Simulation summary

PbSn2O6 (P21/c)
functional: DFT-r2SCAN
bulk modulus: 174 GPa

LuAl3S6 (lutetium aluminum sulfide) (R3, #146)
functional: DFT-r2SCAN
bulk modulus: 95 GPa

Ca4ScN3 (calcium scandium nitride) (R-3m, #166)
functional: DFT-r2SCAN
bulk modulus: 50 GPa

ZrTaC2 (zirconium tantalum carbide) (P4/nmm, #129)
functional: DFT-r2SCAN
bulk modulus: 280 GPa

Ca3Ta2Nb4O12 (calcium tantalum niobium oxide) (Pmc21, #26)
functional: DFT-r2SCAN
bulk modulus: 168 GPa

B22P3S4 (P-3m1, #164)
functional: DFT-r2SCAN
bulk modulus: 74 GPa

AsInSe2Zn2 (Imm2, #44)
functional: r²SCAN+rVV10
bulk modulus: 63 GPa

Sn3As4 (tin arsenide) (I-42m, #121)
functional: r²SCAN+rVV10
bulk modulus: 41 GPa

intermetallic TaFe2Ru9Ga6 (P-31m, #162)
functional: DFT-r2SCAN
bulk modulus: 234 GPa

GaSeSi3 (P-3m1, #164)
functional: r²SCAN+rVV10
bulk modulus: 50 GPa

Rb2KTe3 (rubidium potassium telluride) (Pbam, #55)
functional: r²SCAN+rVV10
bulk modulus: 17 GPa

Na2HgCl4 (Cmmm)
functional: r²SCAN+rVV10
bulk modulus: 20 GPa

KMo2N12NbSi6 (P63/mcm, #193)
functional: DFT-r2SCAN
bulk modulus: 113 GPa

RbPrZnS3 (rubidium praseodymium zinc sulfide) (Pnma, #62)
functional: r²SCAN+rVV10
bulk modulus: 43 GPa

CNScTa (P4/nmm, #129)
functional: DFT-r2SCAN
bulk modulus: 270 GPa

Co3BeSi4 (cobalt beryllium silicide) (C2/m, #12)
functional: DFT-r2SCAN
bulk modulus: 199 GPa

hexagonal B2Ta
functional: DFT-r2SCAN
bulk modulus: 317 GPa
measured: bulk modulus 336.3 GPa (AlB2-type hexagonal, powder, equation of state from high-pressure X-ray diffraction)

B2C2Ti3 (R-3m, #166)
functional: DFT-r2SCAN
bulk modulus: 256 GPa

CuCdAlTe3 (copper cadmium aluminum telluride) (Cm, #8)
functional: r²SCAN+rVV10
bulk modulus: 52 GPa

intermetallic DyMg2Rh3 (P-3m1, #164)
functional: DFT-PBEsol
bulk modulus: 126 GPa

AgZnPS4 (I-4)
functional: r²SCAN+rVV10
bulk modulus: 43 GPa

Ba6Bi7O21 (barium bismuth oxide) (R-3, #148)
functional: DFT-r2SCAN
bulk modulus: 121 GPa

Mo2O3 (molybdenum oxide) (P-31c, #163)
functional: r²SCAN+U
bulk modulus: 187 GPa

Cu2HgTiTe4 (copper mercury titanium telluride) (P-42m, #111)
functional: DFT-r2SCAN
bulk modulus: 27 GPa

Ba4Re6O19 (barium rhenium oxide) (I23, #197)
functional: DFT-r2SCAN
bulk modulus: 135 GPa

AgGe2O12Sc2Sr2V (Ibca, #73)
functional: DFT-r2SCAN
bulk modulus: 118 GPa

Suzuki phase Br8Li6Mg
functional: DFT-r2SCAN
bulk modulus: 25 GPa

Sc2Nb2C3 (P4/mmm)
functional: DFT-r2SCAN
bulk modulus: 210 GPa

MoRe3B4 (molybdenum rhenium boride) (P-6m2, #187)
functional: DFT-r2SCAN
bulk modulus: 343 GPa

Nb2In2N (niobium indium nitride) (P63/mmc, #194)
functional: DFT-r2SCAN
bulk modulus: 127 GPa

Zr2TiO3 (zirconium titanium oxide) (P-62m, #189)
functional: r²SCAN+U
bulk modulus: 185 GPa

LiMg6Ga3 (P63mc)
functional: DFT-PBEsol
bulk modulus: 43 GPa